DFT (r2SCAN) predicts that NaCeAu2P2 [P-3m1] has an average Bader charge of Na of 0.85 e, an average Bader charge of Ce of 1.69 e, an average Bader charge of Au of -0.53 e and an average Bader charge of P of -0.74 e.
r2SCAN+rVV10 gives Ta3SBr4Cl3 [P3m1] a formation energy relative to the convex hull of 0.0 meV/atom, a cohesive energy of 4.76 eV atom⁻¹, a mass density of 6.35 g cm⁻³ and an energy of formation including the spin-orbit interaction of -1.299 eV atom⁻¹.
DFT (r2SCAN) gives LaRh2Ir [R-3m] a shortest Rh–Ir distance of 2.61 angstrom, a shortest La–Ir distance of 3.09 angstrom and a shortest La–Rh distance of 3.09 angstrom.
DFT (r2SCAN) predicts that Ta2MnCoIr2Zn2 [P-4m2] has an average volume per atom of 14.4 Å³/atom.
DFT (r2SCAN) predicts that Zr6RuZn5 [Cmmm] has an interband ε2 at 0.5 eV of 58, an interband ε2 at 0.75 eV of 50, an interband ε2 at 1 eV of 44, an interband ε2 at 1.25 eV of 32, an interband ε2 at 1.5 eV of 28 and an interband ε2 at 2 eV of 26.
r2SCAN+U predicts that beta-lithium iron phosphate has a bulk elastic modulus of 118 GPa. In the lab, LiFePO4 (olivine, Pnma) shows a bulk modulus of 91.5 GPa (powder, equation of state).
r2SCAN+rVV10 predicts that C13H15N3O2 [P21/m] has a N 2p orbital occupancy per atom of 3.3 and a DOS-weighted average of E − E_VBM over occupied N 2p states of -4.62 eV.
r2SCAN+rVV10 predicts that RbSb2Te4 [P-1] has an E_f of -0.40 eV atom⁻¹.
r2SCAN+rVV10 gives CsAgZnSe2 [Cmme] an electron m* (∥ b) of 0.26 m₀, an electron effective mass me* along the c direction of 0.31 m₀ and a me* along a of 0.33 m₀.
DFT (r2SCAN) predicts that trirutile lithium hexafluorotitanate has a shear modulus of 33.0 GPa, an E-modulus of 83.0 GPa, a Poisson's ratio ν of 0.26, a mass density of 3.08 g cm⁻³, a bulk modulus −V(∂P/∂V) of 57.2 GPa and an AU of 0.54.
r2SCAN shifted to the HSE06 gap + SOC predicts that Ba3PbCl4F4 [P4mm] has an index of refraction at 589 nm for light polarized perpendicular to the c-axis of 1.84 and a c-axis refractive index at 589 nm of 1.82.
r2SCAN+rVV10 gives BaPt2SnBi [P21/m] a shear modulus of 24.2 GPa, an E-modulus of 66.6 GPa, a Poisson's ratio ν of 0.38, a mass density of 11.4 g cm⁻³, a bulk modulus −V(∂P/∂V) of 90.0 GPa and an AU of 0.70.